DFT results

With r2SCAN meta-GGA, we obtain for Al4 Np1 Pt15 (space group P4/m, #83) (remark: the magnetic order is undecided) a largest site-resolved magnetic moment of 2.86 μ_B, a net magnetization of 0.00 T, an absolute spin polarisation at the Fermi level of 0.0 % and an energy of the lowest non-ferromagnetic order relative to the ferromagnetic state of -4 meV per magnetic atom.
With r2SCAN meta-GGA, we obtain for ZnInPS (space group I212121) a clamped-ion permittivity ε∞ computed with the r2SCAN functional of 7.54.
Calculations on Pt1 Sr2 (space group Fm-3m, #225) with r2SCAN meta-GGA yield a total magnetic moment per atom of 0.00 μB/atom.
Calculations on K2SiAs2 (space group Ibam) with r2SCAN+rVV10 yield a crystal density of 2.94 g/cc, an E_hull (compound itself excluded from the hull) of -87 meV per atom and an atomization energy per atom of 3.14 eV atom⁻¹.
Calculations on Ca2 Ge1 Pd2 (space group Fdd2, #43) with r2SCAN meta-GGA yield a volume per atom of 21.4 Å3/atom.
With r2SCAN+rVV10, we obtain for NaAl3Sb2Se2 (space group P-4m2) a total magnetic moment per atom of 0.00 μB/atom.
Experiment gives Co1 Cs3 I5 (Pnma) a volume of 47.30 Å³/atom (diffraction). With GGA-PBE, we obtain for Co1 Cs3 I5 (space group Fm-3m, #225) a volume per atom of 59.8 Å3/atom.
Calculations on Hg1 S4 Sn1 Tl2 (space group I-42m, #121) with r2SCAN meta-GGA yield a volume per atom of 26.4 Å3/atom.